First-principles data

Crystal & Symmetry & System & Method & Remark & Result & measured \\
\hline
Te2SeSO8 & Cm & +3% biaxial strain in the (010) plane & HLE16 & - & average high-frequency dielectric constant 3.920; static refractive index n(0) averaged over directions 1.980 & - \\
Mg$_{2}$Cd$_{2}$Zn$_{2}$Te$_{5}$S & C2, no. 5 & - & r²SCAN+D4 & - & average high-frequency dielectric constant 6.466; static refractive index n(0) averaged over directions 2.543 & - \\
Li2MgBr3Cl & Amm2 & - & GGA-PBEsol & - & average high-frequency dielectric constant 3.334; static refractive index n(0) averaged over directions 1.826 & - \\
ordered KLi$_{2}$As$_{0.5}$Sb$_{0.5}$ & Pmm2, no. 25 & - & GGA-PBEsol & doubtful & average high-frequency dielectric constant 6.638; mean phonon thermal conductivity κ$_{ph}$ at a temperature of 300 K 1.593 W m⁻¹ K⁻¹; average κ$_{L}$ at 300 K (isotopically pure) 1.608 W m⁻¹ K⁻¹; static refractive index n(0) averaged over directions 2.576 & - \\
Sr2CaSbBr2Cl & P4/mmm & - & GGA-PBEsol & - & average high-frequency dielectric constant 4.945; static refractive index n(0) averaged over directions 2.224 & - \\
Mg2Cd4S3Se3 & P3m1 & +2% biaxial strain in the (0001) plane & GGA-PBEsol & doubtful & average high-frequency dielectric constant 6.024; static refractive index n(0) averaged over directions 2.454 & - \\
AlP (aluminum phosphide) & P4$_{2}$/mnm, no. 136 & - & GGA-PBEsol & - & average high-frequency dielectric constant 8.055; static refractive index n(0) averaged over directions 2.838; linear birefringence (e-ray index minus o-ray index) -0.050 & AlP (F-43m): electronic permittivity 7.54; AlP (zinc-blende, F-43m): refractive index 2.99 (at 500 nm) \\
ordered Zn$_{0.75}$Cd$_{0.25}$S$_{0.25}$Te$_{0.75}$ & Cm, no. 8 & - & r2SCAN meta-GGA & - & average high-frequency dielectric constant 7.333; static refractive index n(0) averaged over directions 2.708 & - \\
CsRbLi2Te2 & P4mm & - & r2SCAN meta-GGA & - & average high-frequency dielectric constant 4.164; static refractive index n(0) averaged over directions 2.041; linear birefringence (e-ray index minus o-ray index) -0.081 & - \\
Sr$_{2}$YBiO$_{6}$ & C2/m, no. 12 & - & HLE16 & - & average high-frequency dielectric constant 4.013; static refractive index n(0) averaged over directions 2.003 & - \\
CuInC4N4 & P-43m & - & BLYP+U & - & average high-frequency dielectric constant 2.457; static refractive index n(0) averaged over directions 1.568; linear birefringence (e-ray index minus o-ray index) 0.000 & - \\
AuBa$_2$N & R$\bar{3}$m, #166 & - & EV93 & doubtful & average high-frequency dielectric constant 9.986; static refractive index n(0) averaged over directions 3.160 & - \\
RbPbSbCl6 & P312 & at 0.5 GPa & BLYP & - & average high-frequency dielectric constant 3.296; static refractive index n(0) averaged over directions 1.815; linear birefringence (e-ray index minus o-ray index) -0.180 & - \\
CsPbSbBr$_{6}$ & P312, no. 149 & - & GGA-PBEsol & - & average high-frequency dielectric constant 3.686; static refractive index n(0) averaged over directions 1.920; linear birefringence (e-ray index minus o-ray index) -0.242 & - \\
RbTe & Pbam, no. 55 & - & r2SCAN meta-GGA & doubtful & average high-frequency dielectric constant 5.262; static refractive index n(0) averaged over directions 2.294 & - \\
RbKZnO$_{2}$ & I4mm, no. 107 & - & GGA-PBEsol & - & average high-frequency dielectric constant 2.953; static refractive index n(0) averaged over directions 1.718; linear birefringence (e-ray index minus o-ray index) 0.121 & - \\